Calculated properties

LaY<sub>5</sub>O<sub>9</sub> (Cm), (001) biaxial strain, ε = -0.8% by LDA (remark: doubtful) → direction-averaged hole mass m<sub>h</sub> (harmonic mean) 3.203 m₀
silver chromium disulfide (P-3m1) by HSEsol → highest spin moment of any atom 3.083 Bohr magnetons; vs measured: AgCrS2 (R3m): ordered moment = 2.66 μB (for Cr, at 1.5 K, by neutron diffraction, on a powder)